Simulation summary

ZrSi7C8 (space group P3m1) / RPBE / hole mass (harmonic mean over directions) 0.322 m_e
hafnium ruthenium titanium oxide (HfRuTi₂O₈) (space group P2, No. 3) / PBE / density of states within about 0.4 eV of the Fermi level 0.281 states/eV per atom / largest spin moment on one atom 1.082 μB
IrMn (space group P4/mmm), +3% uniaxial strain along [110] / LDA (remark: doubtful) / magnetic moment 0.39 μB/atom
pseudobrookite magnesium dititanate, (001) biaxial strain, ε = +1% / PBE / volume 11.8 Å³/atom [experiment: unstrained MgTi2O5 (Cmcm): volume 11.37 Å³/atom (diffraction)]
titanium nickel aluminum phosphide (Ti₂Ni₂AlP) (space group R3m, No. 160) / PET-OMat-S (machine-learned potential) / formation energy -0.67 eV/atom
ordered BaHf₀.₇₅Zr₀.₂₅S₃ (space group P1̄, No. 2), uniaxial [001] strain of -3%, laterally clamped / PBEsol / electron effective mass 0.27 m_e
silica (space group Pccn, No. 56), (100) biaxial strain, ε = +3% / PBEsol / electron effective mass 0.51 m_e [experiment: SiO2 (amorphous): electron mass 0.5 m_e (film, tunnelling effective mass, thermally grown thin oxide, Fowler-Nordheim tunnelling)]
AuAlO2 (space group R-3m) / PBE / hole mass (harmonic mean over directions) 0.455 m_e / shear modulus (Hill average) 72.00 GPa / Young's modulus (Hill average) 189.3 GPa / elastic constant C11 289.4 GPa / elastic constant C12 90.21 GPa
MnFe₆Co intermetallic (space group P4/mmm, No. 123), P4/mmm ordered phase, 100% dissimilar pairs / r²SCAN+rVV10 (remark: doubtful) / energy relative to the P4/mmm order with 0% unlike pairs 4.934 meV/atom
SnSi₂Ge₃ (space group Imm2, No. 44), (001) biaxial strain, ε = -1.2% / GFN1-xTB (tight binding) / energy relative to the unstrained cell 2.290 meV/atom / mean in-plane stress, positive in tension -1.262 GPa
MnFe₂Ni₃ intermetallic (space group P2/m, No. 10) / PBE / density of states within about 0.2 eV of the Fermi level 0.728 states/eV per atom / spin polarisation near the Fermi level -32.72 % / largest spin moment on one atom 3.269 μB
YSc2In2N5 (space group R-3m) / PBEsol / lowest optical phonon at the zone centre (negative if imaginary) 80.63 cm⁻¹ / mean electronic relative permittivity 9.226 / long-wavelength refractive index (mean over directions) 3.037
LiLaBi₂ intermetallic (space group P4/nmm, No. 129) / PBE / volume 28.7 Å³/atom
Au₂AgGa intermetallic (space group P6̄m2, No. 187) / PBE / formation energy -0.08 eV/atom
Cd4Se2STe (space group Pmm2), +1.5% uniaxial strain along [100] / HSE06@PBE / calculated smallest direct gap 1.160 eV
CdGeAs₄P₂ (space group P6̄m2, No. 187), under 3 GPa pressure / revPBE (remark: doubtful) / density of states within about 0.2 eV of the Fermi level 0.316 states/eV per atom
Nb₅HfCN₅ (space group P3m1, No. 156), under 8 GPa pressure / PBEsol / volume 10.5 Å³/atom
barium niobium oxide (Ba₂Nb₂O₇) (space group Cmc2₁, No. 36), same cell size and shape as Sr₂Nb₂O₇ / SCAN / hole mass (harmonic mean over directions) 1.602 m_e
SnSi3O8 (space group Pmmm), +1% biaxial strain in the (001) plane / PBEsol / volume 9.1 Å³/atom
brannerite-type CdV2O6 (space group C2/m), +1% biaxial strain in the (010) plane / PBEsol / volume 11.9 Å³/atom [experiment: unstrained CdV2O6 (C2/m): volume 12.01 Å³/atom (diffraction)]
ordered Ge₀.₁₂₅Si₀.₈₇₅ (space group I4̄2m, No. 121) / r2SCAN / volume 20.4 Å³/atom
In6PAs4Sb (space group P3m1) / PBEsol (remark: doubtful: it includes the strain energy of another functional's geometry) / formation energy -0.16 eV/atom
NiRu intermetallic (space group P4/mmm, No. 123), same cell size and shape as NiFe / PET-OMat-S (machine-learned potential) (remark: without LO-TO splitting) / highest zone-center phonon 301 cm-1
hafnium tin oxide (HfSnO₄) (space group Cmmm, No. 65), +0.5% axial strain in the [001] direction / PBE / lattice constant a 6.834 Å / lattice constant b 6.888 Å / lattice constant c 3.239 Å / density 7.869 g/cm³ / mean distance to the nearest neighbour 2.094 Å / shortest distance from Hf to its first shell of neighbours 2.090 Å
copper(II) chloride (space group Fm3̄m, No. 225) / GFN1-xTB (tight binding) / volume 18.9 Å³/atom [experiment: CuCl2 (C2/m): volume 21.92 Å³/atom (diffraction)]
thallium lithium bismuth chloride (Tl₂LiBiCl₆) (space group P4/mmm, No. 123) / revPBE / electron effective mass 0.20 m_e
vanadium palladium boride (V₃Pd₂₀B₆) (space group Fm3̄m, No. 225) / PBE / lattice constant a 11.55 Å
Hg4S3Se (space group P3m1) / PBEsol (remark: without LO-TO splitting) / highest zone-center phonon 275 cm-1
TaRu₃ intermetallic (space group R3̄m, No. 166) / SCAN (remark: doubtful: it includes the strain energy of another functional's geometry) / energy relative to the Pm-3m structure 1.42 meV/atom
In6AlSb7 (space group R3), -1.2% biaxial strain in the (0001) plane / PW91 / calculated band gap 0.00 eV
Ru₃PdGe₂Si₂ (space group Pm, No. 6) / PBE / mean distance from the Ru site to its 10 nearest neighbours 2.692 Å
K2NiF4-type distrontium ruthenate, (100) biaxial strain, ε = +2% / PBE (remark: doubtful) / largest spin moment on one atom 0.128 μB